Calculations on Ge1 In2 Sb2 Te7 (#156) with rev-vdW-DF2 yield a ρ of 6.421 g/cm3, an average nearest-neighbor distance of 2.986 Å, a unit cell dimension a of 4.303 Å, a unit-cell parameter c of 23.21 Å and a mean distance between the indium site and the 6 closest atoms of 3.031 Å.
Calculations on Co3PdGeSi3 (R3) with PBE yield a ρ of 7.528 g/cm3, an average nearest-neighbor distance of 2.358 Å, a unit cell dimension a of 6.449 Å, a unit-cell parameter c of 8.087 Å and a mean distance between the palladium site and the 13 closest atoms of 2.650 Å.
Calculations on rock-salt silver fluoride (#225) (-1% biaxial strain in the (110) plane) with PBEsol yield a ρ of 7.247 g/cm3, an average nearest-neighbor distance of 2.415 Å, a shortest center-to-vertex distance in the F coordination polyhedron of 2.415 Å, a longest F bond length in the first coordination shell of 2.454 Å and a strain perpendicular to the (110) plane of 2.105 %. In the lab, unstrained AgF (rock salt (B1), Fm-3m) shows a density of 7.076 g/cm³.
Calculations on Sr2ZrTiO6 (Pmm2) with r2SCAN yield a ρ of 5.125 g/cm3, an average nearest-neighbor distance of 2.095 Å, a unit cell dimension a of 4.042 Å, a b of 8.000 Å, a unit-cell parameter c of 4.111 Å and a mean distance between the zirconium site and the 6 closest atoms of 2.061 Å.
With PBE, we obtain for L12 Pt3Ni (Pm-3m) (+0.5% biaxial strain in the (001) plane) a ρ of 18.26 g/cm3, an average nearest-neighbor distance of 2.741 Å, a shortest center-to-vertex distance in the Ni coordination polyhedron of 2.741 Å, a longest Ni bond length in the first coordination shell of 2.756 Å and a strain perpendicular to the (001) plane of -0.604 %.
Calculations on NbCrC (P3m1) with PBE yield a ρ of 7.230 g/cm3, an average nearest-neighbor distance of 2.050 Å, a unit cell dimension a of 3.016 Å, a unit-cell parameter c of 4.576 Å and a mean distance between the chromium site and the 3 closest atoms of 1.987 Å.
With PBEsol, we obtain for HfGeSi2O8 (Cmm2) a ρ of 6.443 g/cm3, an average nearest-neighbor distance of 1.821 Å, a unit cell dimension a of 6.128 Å, a b of 6.322 Å, a unit-cell parameter c of 5.792 Å and a mean distance between the hafnium site and the 6 closest atoms of 2.028 Å.
Calculations on Zn4SSe3 (Cc) with r2SCAN yield a ρ of 5.030 g/cm3, an average nearest-neighbor distance of 2.392 Å, a unit cell dimension a of 13.71 Å, a b of 7.915 Å, a unit-cell parameter c of 6.849 Å and a β angle of the conventional unit cell of 109.5 deg.
With r2SCAN, we obtain for double perovskite Sr<sub>2</sub>InTaO<sub>6</sub> a ρ of 6.976 g/cm3, an average nearest-neighbor distance of 2.115 Å, a unit cell dimension a of 5.746 Å, a b of 5.777 Å, a unit-cell parameter c of 9.951 Å and a β angle of the conventional unit cell of 125.2 deg. Experimentally, it has a = 5.733, b = 5.74 Å (X-ray powder diffraction, on the paper's own axes).
Calculations on ordered NbTe<sub>0.5</sub>Se<sub>0.5</sub> (#156) with rVV10 yield a ρ of 7.446 g/cm3, an average nearest-neighbor distance of 2.762 Å, a unit cell dimension a of 3.443 Å, a unit-cell parameter c of 25.57 Å and a first-shell ⟨d⟩ at the Nb site of 2.772 Å.
With PBE, we obtain for Al1 C1 Ta1 Zr1 (#186) a ρ of 8.205 g/cm3 and an average nearest-neighbor distance of 2.390 Å.
Calculations on NiPtAl3 (P3m1) with PBEsol yield a ρ of 7.540 g/cm3, an average nearest-neighbor distance of 2.470 Å, a unit cell dimension a of 4.114 Å, a unit-cell parameter c of 5.030 Å and a mean distance between the platinum site and the 11 closest atoms of 2.628 Å.
Calculations on As1 Ga3 Sb2 (#44) with PBE (remark: doubtful) yield a ρ of 5.239 g/cm3.
Calculations on Nb4 Se3 (#166) with PBEsol yield a ρ of 8.068 g/cm3, an average nearest-neighbor distance of 2.645 Å, a unit cell dimension a of 3.274 Å, a unit-cell parameter c of 40.48 Å and a mean distance between the niobium site and the 6 closest atoms of 2.697 Å.
With rev-vdW-DF2, we obtain for InBN2 (Cm) (at 12 GPa) a ρ of 6.247 g/cm3, an average nearest-neighbor distance of 1.696 Å and a first-shell ⟨d⟩ at the In site of 2.189 Å.
Calculations on ordered NaCaSb<sub>0.5</sub>As<sub>0.5</sub> (#25) with PBE yield a ρ of 3.099 g/cm3, an average nearest-neighbor distance of 2.944 Å, a unit cell dimension a of 4.235 Å, a b of 5.007 Å, a unit-cell parameter c of 8.159 Å and a mean distance between the sodium site and the 3 closest atoms of 2.809 Å.